Computed values

Crystal, Symmetry, Case, Theory, Theoretical lowest direct bandgap [eV], lab value
WMoSe4, P-6m2, biaxially strained by +0.8% in the (0001) plane, GLLB-SC, 1.547, "unstrained WMoSe4 (alloy, P63/mmc): smallest direct gap = 1.56 eV (optical absorption at room temperature)"
Li8ZrO6, R-3, -, HSE06@PBE, 7.232, -
cubic SrTiO3, Pm-3m, -2.4% uniaxial strain along [110], DFT-HSE06, 3.561, "unstrained SrTiO3 (cubic perovskite, Pm-3m): smallest direct gap = 3.77 eV (single crystal, 300 K, spectroscopic ellipsometry)"
hexagonal zinc(II) selenide, -, -, DFT-HSE06, 2.565, "band gap = 2.8 eV (wurtzite, 0 K, direct)"